Calculated properties

DD-RSH-CAM run on Ba₃SrNb₂O₉ (No. 164) finished: theoretical smallest direct gap = 5.790 eV
PBEsol run on Ni₂CuAuSn₈ (No. 139) finished: formation energy = -0.14 eV/atom
PBEsol run on WNi8 (I4/mmm) finished: lowest optical phonon at the zone centre (negative if imaginary) = 151.7 cm⁻¹
PBEsol run on zinc-blende Sn₀.₅Ge₀.₅, at a pressure of 0.5 GPa finished: volume = 28.3 Å³/atom
PET-MAD-S 1.6 (machine-learned potential) run on ordered Mg₀.₅Hg₀.₅Te (No. 156) (remark: without LO-TO splitting) finished: highest zone-center phonon frequency = 275 cm-1
HSE06 run on FePd₅ (No. 189) finished: net magnetic moment = 0.85 μB/atom
PBEsol run on Heusler MnFe₂Si, uniaxial [001] strain of +0.75% finished: net magnetic moment = 0.75 μB/atom; vs lab value: unstrained MnFe2Si (Fm-3m): saturation moment per atom = 0.4625 μB (2 K, spontaneous magnetization)
LDA run on MgZr₂Pd₃ (No. 123) finished: formation energy = -0.66 eV/atom
SevenNet-l3i5 (machine-learned potential) run on Al₂B₃P₄Sb (No. 160) finished: formation energy = -0.16 eV/atom
revTPSS run on ordered LaPtSb₀.₅P₀.₅ (No. 156) (remark: doubtful: it includes the strain energy of another functional's geometry) finished: formation energy = -1.20 eV/atom
PET-OMat-S (machine-learned potential) run on ordered HgS₀.₇₅Se₀.₂₅ (No. 31) finished: bulk modulus = 47 GPa
r2SCAN run on beta-molybdenum disilicide, +2.4% biaxial (10-10) strain at constant perpendicular cell length (remark: without LO-TO splitting) finished: highest zone-center phonon frequency = 385 cm-1; vs lab value: unstrained MoSi2 (I4/mmm): highest zone-centre phonon = 440 cm⁻¹ (Raman scattering)
AM05+SOC run on FePt (Pmma) finished: theoretical band gap = 0.00 eV; vs lab value: FePt (P4/mmm): band gap = 0 eV (metallic, no gap)
PET-OMAD-S (machine-learned potential) run on Sc₆BCSn₂ (No. 225) finished: shear modulus (Hill average) = 77.38 GPa, Young's modulus (Hill average) = 182.2 GPa, highest zone-centre vibration of the computed cell = 560.0 cm⁻¹, energy of mixing from Sc3BSn and Sc3CSn in the Pm-3m structure = -7.217 meV/atom, Poisson's ratio (Hill average) = 0.177, longitudinal speed of sound in a polycrystal = 6.477 km/s
PBEsol run on ordered SnSe₀.₅S₁.₅ (No. 166) finished: volume = 24.0 Å³/atom
HSE06 run on Ag₂SiS₃ (No. 9), at a pressure of 8 GPa finished: theoretical band gap = 2.72 eV